DFT results

When YFe2SiC (No. 63) is calculated with r2SCAN meta-GGA, the magnetization M is 0.00 μB/atom.
We ran r2SCAN meta-GGA on Mn2ZrSe4 (No. 65) and found that its calculated energy band gap is 0.78 eV.
In the lab, BeSiN2 (Pna21) shows a volume of 8.36 Å³/atom (diffraction). When beryllium silicon nitride (No. 8) is calculated with HSE06 hybrid DFT, the volume is 8.3 Å³/atom.
When NaLiNi2F6 (No. 7) is calculated with r2SCAN meta-GGA, the volume is 10.8 Å³/atom.